Simulation summary

With MACE-MPA-0+D3(BJ) (machine-learned potential), we obtain for Cd3Zn3S4Se2 [C2/m] a volume of 18.8 Å³ per atom.

Calculations on Mn3Ga [P6_3/mmc] (at 6 GPa) with DFT-LDA (remark: not the ground state; doubtful) yield a volume of 10.7 Å³ per atom.

With SevenNet-l3i5 (machine-learned potential), we obtain for GaGeBi2 [Fm-3m] a volume of 25.7 Å³ per atom.

With SevenNet-l3i5 (machine-learned potential), we obtain for FeCoPt5 [R3m] (+1% uniaxial strain along [0001]) a volume of 14.5 Å³ per atom.

With AM05, we obtain for Pb2ZnWO6 (lead zinc tungstate) [Fm-3m] a volume of 12.6 Å³ per atom.

Calculations on Y4Au2ZnGa [R-3m] with HSE06 hybrid DFT yield a volume of 23.3 Å³ per atom.

Experiment gives MoAs2 (C2) at ambient pressure a volume of 16.77 Å³/atom (diffraction). Calculations on MoAs2 (molybdenum diarsenide) [Cmc2_1] (at 3 GPa) with r2SCAN meta-GGA yield a volume of 16.8 Å³ per atom.

With HSE06 hybrid DFT, we obtain for CaIn2PbCl6 [R3] a volume of 32.9 Å³ per atom.

With DFT (PBEsol), we obtain for Ba2Pd3Bi3 [Immm] a volume of 27.8 Å³ per atom.

Experimentally, C26H34N4 (P-1) has a volume of 8.30 Å³/atom (173 K, diffraction). With PET-OMat-S+D3(BJ) (machine-learned potential), we obtain for C26H34N4 [P-1] a volume of 7.9 Å³ per atom.

Calculations on Sc2Si4O11 [P-1] with DFT-LDA yield a volume of 13.7 Å³ per atom.

With PET-OMat-S (machine-learned potential), we obtain for MnNi3Co3Pt [P4mm] a volume of 11.8 Å³ per atom.

With PET-OMat-S (machine-learned potential), we obtain for Ni4Au2Ag3 [C2/m] a volume of 14.6 Å³ per atom.

With DFT (PBEsol), we obtain for Ba2AuNiSb2 [P-6m2] a volume of 28.8 Å³ per atom.

Calculations on Sr3Mg2Bi4 [C2/m] with r2SCAN meta-GGA yield a volume of 33.9 Å³ per atom.

Calculations on V2TiZr2N5 [R3m] (+0.75% uniaxial strain along [0001]) with DFT (PBEsol) yield a volume of 10.0 Å³ per atom.

Calculations on W2Si3Ge [Amm2] (-2.4% uniaxial strain along [100]) with PET-OMAD-S (machine-learned potential) yield a volume of 13.5 Å³ per atom.

Calculations on Ta2NiAs [P2_1/m] (+1% biaxial strain in the (100) plane) with DFT (PBEsol) yield a volume of 15.1 Å³ per atom.

Calculations on HfZrTi2As2 [Cmcm] with r2SCAN meta-GGA yield a volume of 17.5 Å³ per atom.

In experiments on IrSn (P63/mmc), the volume is 19.05 Å³/atom (diffraction). With r2SCAN meta-GGA, we obtain for NiAs-type IrSn [P6_3/mmc] a volume of 19.5 Å³ per atom.

Calculations on HfZrVTe6 [Cm] with rVV10 yield a volume of 29.9 Å³ per atom.

With DFT (PBEsol), we obtain for CrPd9Au2 [P4/mmm] a volume of 14.8 Å³ per atom.

Calculations on AgCuSe6 [C2/m] (+1% biaxial strain in the (100) plane) with r²SCAN+rVV10 yield a volume of 24.7 Å³ per atom.

In experiments on Rb2UF6 (Cmcm), the volume is 17.70 Å³/atom (diffraction). With r2SCAN meta-GGA, we obtain for Rb2UF6 (rubidium hexafluorouranate(IV)) [P-62m] a volume of 16.8 Å³ per atom.

With PET-MAD-S 1.6 (machine-learned potential), we obtain for Hf3TiCr2Si4 [Amm2] a volume of 15.5 Å³ per atom.

Calculations on MgMoF6 [P63/mmc] with DFT (PBEsol) yield a volume of 13.6 Å³ per atom.

Calculations on C6H22Br4N2Sn [P-1] (at 2 GPa) with rVV10 yield a volume of 10.3 Å³ per atom.

Calculations on Sc5AsTe4 [Immm] with DFT (PBEsol) yield a volume of 23.5 Å³ per atom.

Calculations on La2FeAlSe6 [Fm-3m] with DFT (PBEsol) yield a volume of 22.3 Å³ per atom.

Experiment gives Ni3Sb (Pmmn) a volume of 13.02 Å³/atom (diffraction). With OFR2, we obtain for Ni3Sb [I4/mmm] a volume of 12.5 Å³ per atom.

Calculations on TaNbC2 [P-6m2] with r2SCAN meta-GGA yield a volume of 11.2 Å³ per atom.

When NbS (P-6m2) is measured, the volume is 15.55 Å³/atom (diffraction). With HSEsol, we obtain for NbS (niobium monosulfide) [P-6m2] a volume of 15.0 Å³ per atom.